DFT results

1. FeNi2 intermetallic (#63): r²SCAN+rVV10 calculated E_gap 0.00 eV
2. BaAlGaSe4 (Ama2): hybrid DFT (HSE06) calculated E_gap 3.40 eV
3. CrAl12 intermetallic (#204), (001)-oriented surface, thickness t = 3.7 Å: hybrid DFT (HSE06) calculated E_gap 0.00 eV
4. Sr2RuCoSi2 (P-4m2): HSE12s calculated E_gap 0.00 eV
5. NbMn2S6 (niobium manganese sulfide) (#12), two-dimensional crystal, 1-layer slab: HSE06+D3(BJ) calculated E_gap 0.00 eV
6. Cs2LuAgF6 (Fm-3m), (110) surface, 6.4 Å film: DFT (r2SCAN) calculated E_gap 3.51 eV
7. HfNbNiGe2 (hafnium niobium nickel germanide) (#12): vdW-DF3-opt2 calculated E_gap 0.00 eV
8. ScTiTaO6 (scandium titanium tantalum oxide) (#102), (100)-oriented surface, thickness t = 4.7 Å: LDA+U calculated E_gap 3.48 eV
9. PtCoGe (platinum cobalt germanide), thin film exposing the (010) face, ca. 9 Å thick, in the ordered crystal's own setting, outermost Co sites occupied by Ru: hybrid DFT (HSE06) calculated E_gap 0.00 eV
10. ScSbSeTe2 (#12): HSE06+D3 calculated E_gap 1.30 eV
11. La6SbBi5 (#12): hybrid DFT (HSE06) calculated E_gap 0.00 eV
12. CaBiTeSeBr (C2/m): RS-DDH calculated E_gap 2.25 eV
13. Co2CuAl3 intermetallic (#123), (110)-oriented surface, thickness t = 6.0 Å: hybrid DFT (HSE06) calculated E_gap 0.00 eV
14. YZr5Zn6 (Immm), (001) surface, 14.1 Å film: DFT (r2SCAN) calculated E_gap 0.00 eV
15. Cr4Ni (Fmmm), (001) surface, 9.9 Å film: DFT (r2SCAN) calculated E_gap 0.00 eV
16. MoIr3Al2 intermetallic (#123), (110)-oriented surface, thickness t = 10.2 Å: hybrid DFT (HSE06) calculated E_gap 0.00 eV
17. NiAu2Zn intermetallic, thin film exposing the (110) face, t ≈ 8 Å, outermost Au atoms replaced with Ag: rev-vdW-DF2 calculated E_gap 0.00 eV
18. NbPdSi (niobium palladium silicide) (#62), (010)-oriented surface, thickness t = 3.7 Å: rMS-RPBEl calculated E_gap 0.00 eV
19. HfPt2, (101) film, about 13 Å thick ({301} on the underlying tetragonal axes), with Ni for the outermost Pt: HISS+SOC calculated E_gap 0.00 eV
20. Li2CdTl (F-43m), (110) surface, 9.5 Å film: DFT-PBEsol calculated E_gap 0.00 eV
21. alpha-TiPt: hybrid DFT (HSE06) calculated E_gap 0.00 eV
22. Sr10TeSSe8 (#65): r²SCANh calculated E_gap 3.12 eV
23. V4Nb2MoWTe16 (#38): DFT (LDA) calculated E_gap 0.00 eV
24. Hf3Si2 (hafnium silicide) (#127), (100)-oriented surface, thickness t = 17.4 Å: hybrid DFT (HSE06) calculated E_gap 0.00 eV
25. YAu4Sn (P4/mmm): DFT-PBEsol calculated E_gap 0.00 eV
26. CsKC2 (cesium potassium carbide) (#62), (010)-oriented surface, thickness t = 11.7 Å: hybrid DFT (HSE06) calculated E_gap 3.38 eV
27. Li2SiSe2S (#36): hybrid DFT (HSE06) calculated E_gap 3.36 eV
28. LaNbO4 (P2/c), (010) surface, 11.3 Å film: HSEsol+SOC calculated E_gap 5.13 eV [experiment: bulk LaNbO4 (monoclinic fergusonite, C2/c): band gap = 4.35 eV (powder, UV-vis diffuse reflectance)]
29. La6NSe3S2 (#12), (010)-oriented surface, thickness t = 18.4 Å: hybrid DFT (HSE06) calculated E_gap 0.00 eV
30. WMo4Si3 (I4/mcm), (101) surface, 4.4 Å film: DFT-PBEsol calculated E_gap 0.00 eV
31. Mg3Au2Ag2 (R-3m): TASK calculated E_gap 0.00 eV
32. FeBi2 (I4/mcm), (101) surface, 6.5 Å film: DFT (r2SCAN) calculated E_gap 0.00 eV